| Compound | Symmetry | System | Theory | Remark | Result | experiment |
|---|---|---|---|---|---|---|
| cubic MnGe (manganese monogermanide) | P2₁3 | (001)-oriented surface, film thickness 7.0 Å | rSCAN | doubtful: it includes the strain energy of another functional's geometry | γ_surf 1.15 J m⁻² | - |
| TiN (titanium nitride) | - | - | DFT-PBE | - | near-Fermi-level density of states (DOS, window half-width ≈ 0.2 eV) 0.409 states/eV per atom; average band velocity magnitude at EF 7.205 10⁵ m/s | - |
| sulvanite Cu₃VS₄ | P4̄3m | titanium at the vanadium position, 1 out of 4 | r2SCAN+D3(BJ)-ATM | - | energy of substitution -0.33 eV | - |
| orthorhombic CdHgPI | Pmm2 | neutral mercury vacancy, 32 atoms per supercell | r2SCAN+rVV10 | - | net spin magnetization integrated over the cell 2 Bohr magnetons; largest local spin magnetic moment μ_spin 0.359 Bohr magnetons | - |
| (100)-oriented tetragonal ordered Ga₀.₈Al₀.₂P surface | I4̄ | film thickness 13.1 Å | PBE+D3 | - | IP 4.55 eV | - |
| (001)-oriented monoclinic Ni₂Cu₃ surface | C2/m | film thickness 10.6 Å | DFT-PBEsol | - | near-Fermi-level density of states (DOS, window half-width ≈ 0.2 eV) 0.920 states/eV per atom; spin polarization ratio near the Fermi energy -37.98 %; largest local spin magnetic moment μ_spin 0.257 Bohr magnetons | - |
| NaLi5P2 | P3m1 | (11-20) surface, 6.5 Å film | DFT-HSE06 | - | IP 3.78 eV | - |
| (112̄0)-oriented rhombohedral In₂Ga₂AlAs₅ surface | R3m | film thickness 6.3 Å | DFT-PBE | - | γ_surf 0.53 J m⁻² | - |
| InSb (indium antimonide) | - | neutral antimony vacancy, In-rich case, periodic cell with 32 atoms | PET-OMat-S (machine-learned potential) | - | ΔEf 1.79 eV | - |
| tetragonal NaAlSi | P4/nmm | - | DFT (LDA) | - | volume per atom 19.8 Å3/atom | volume = 21.03 Å³/atom (diffraction) |
| ZnPbCl₆ | - | free-standing 2D crystal | DFT-r2SCAN | - | IP 8.35 eV | - |
| (110)-oriented L21 FeCo₂Ge surface | - | film thickness 6.0 Å | DFT-PBEsol | - | near-Fermi-level density of states (DOS, window half-width ≈ 0.2 eV) 0.754 states/eV per atom; spin polarization ratio near the Fermi energy -21.65 %; largest local spin magnetic moment μ_spin 2.875 Bohr magnetons | - |
| trigonal Ga₄B₂P₅Sb | P3m1 | neutral gallium vacancy (site 1 of 4), 36 atoms per supercell | rev-vdW-DF2 | - | near-Fermi-level density of states (DOS, window half-width ≈ 0.4 eV) 0.159 states/eV per atom | - |
| Mg2ZnO3 | Immm | (010) surface, 8.6 Å film | PBEsol0 | - | calculated direct band gap 4.661 eV | - |
| (100)-oriented monoclinic In₃PAs₂ surface | C2 | film thickness 18.9 Å | DFT (LDA) | - | IP 5.09 eV | - |
| WGeSi | I4mm | (100) surface, 8.1 Å film | DFT-r2SCAN | - | γ_surf 2.43 J m⁻² | - |
| (112̄0)-oriented rhombohedral cesium germanium bromide surface | - | film thickness 12.0 Å | DFT-PBE | - | IP 5.71 eV | - |
| trigonal Hf₄TeSe₆S | P3m1 | - | PBE+D3(BJ) | - | GH 24.94 GPa; modulus of elasticity (Hill average) 60.02 GPa; energy relative to the composition-weighted average of Hf₂Se₃S and Hf₂TeSe₃ in their P3̄m1 forms 0.169 meV atom⁻¹; Hill-averaged Poisson ratio 0.203; maximum phonon frequency at Γ (simulation cell) 291.3 cm^-1 | - |
| In3GaSe4 | P3m1 | - | r2SCAN+D3(BJ) | - | calculated maximum gap around the Fermi energy 0.711 eV; calculated highest occupied to lowest unoccupied eigenvalue gap 0.711 eV | - |
| Li3N-type sodium nitride | - | - | DFT-r2SCAN | - | lattice parameter a 4.401 Å; c lattice constant 4.726 Å | - |
| tetragonal Sr₃CaHf₂Sn₂O₁₂ | P4̄ | - | DFT-PBEsol | - | electron effective mass 0.38 m₀ | - |
| (101̄0)-oriented hexagonal NbReSi surface | P6̄2m | film thickness 17.9 Å | AM05 | - | work function φ 4.19 eV | - |
| cubic LiMg₄B₃N₆ | Im3̄m | - | DFT-r2SCAN | - | average ε∞ 4.245; zero-frequency electronic refractive index (directional average) 2.060; birefringence (ne − no) 0.000 | - |
| trigonal ordered Mg₀.₅Zn₀.₅O | P3m1 | neutral magnesium vacancy, 36 atoms per supercell | PBE+D3(BJ) | - | net spin magnetization integrated over the cell 2 Bohr magnetons; largest local spin magnetic moment μ_spin 0.325 Bohr magnetons | - |
| chalcopyrite AgInS2 | I-42d | (110) surface, 4.1 Å film | PET-OMAD-S (machine-learned potential) | - | γ_surf 0.34 J m⁻² | - |
| monoclinic MoSSe | Cm | - | DFT (LDA) | doubtful: it includes the strain energy of another functional's geometry | ΔEf -0.89 eV/atom | - |
| orthorhombic Ir₂PtCu₂Al₃ | Cmm2 | zinc at the platinum position, 1 out of 4 | DFT-r2SCAN | - | near-Fermi-level density of states (DOS, window half-width ≈ 0.4 eV) 0.342 states/eV per atom | - |
| rhombohedral ordered InAs₀.₅Sb₀.₅ | R3m | neutral antisite indium on the arsenic sublattice (site 1 of 2), 32 atoms per supercell | DFT-PBE | - | net spin magnetization integrated over the cell 0.000 Bohr magnetons; largest local spin magnetic moment μ_spin 0.000 Bohr magnetons | - |
| cubic Zr₃N₄ (zirconium(IV) nitride) | I4̄3d | neutral zirconium vacancy, 28 atoms per supercell | DFT-r2SCAN | - | net spin magnetization integrated over the cell 4 Bohr magnetons; largest local spin magnetic moment μ_spin 0.410 Bohr magnetons | - |
| hexagonal zinc sulfide | - | phosphorus at the sulfur position, 1 out of 18 | PET-MAD-S 1.6 (machine-learned potential) | - | energy of substitution 2.31 eV | - |
| 3C-silicon carbide | F4̄3m | - | GFN1-xTB (tight binding) | - | enthalpy of mixing ΔH_mix with respect to pure Fd3̄m carbon and Fd3̄m silicon 27.55 meV atom⁻¹ | - |
| (100)-oriented orthorhombic TaNiSi₂ surface | Pmn2₁ | film thickness 4.1 Å | DFT-PBE | - | work function φ 4.37 eV | - |